Simulation summary

When DyCo2Si2 (I4/mmm, #139) is calculated with PBEsol, the lattice parameter along the a axis is 3.828 Å and the unit-cell parameter c is 9.639 Å. As measured, it has a = 3.936, c = 9.75 Å (diffraction).
We ran rSCAN on FrLi2AgS2 (C2/m, #12) and found that its reciprocal of the direction-averaged inverse hole effective mass is 1.770 m0 and its median optical transition energy is 5.843 eV.
When a film with its surfaces parallel to the (010) planes of Hf2CuGe (film thickness ~8 Å, plane indexed on the ordered lattice) is calculated with r2SCAN, the electronic density of states near the Fermi level (within about 0.2 eV) is 0.660 states/eV per atom.
When FePt3Ni3 (R3m, #160) is calculated with PET-OMat-S (machine-learned potential) (remark: without LO-TO splitting), the top zone-centre optical mode is 273 cm-1.
When the Ti4Mo (100) surface (I4/m, #87) (3.6 Å thick layer) is calculated with r2SCAN+rVV10, the work function Φ is 3.71 eV.
When neutral lithium in an interstitial position in Sr4P2ClBr (P2/m, #10) (32-atom simulation cell, with respect to the elemental phases) is calculated with r2SCAN, the formation enthalpy is 1.11 eV.
We ran HSE06+D3 on Al2SnIBr5 (P1, #1) and found that its atomic volume is 36.6 A^3/atom.
We ran SCAN+rVV10 on La3LuO6 (R-3, #148) and found that its computed maximum gap around the Fermi energy is 4.061 eV and its computed ε(lowest unoccupied) − ε(highest occupied) is 4.061 eV.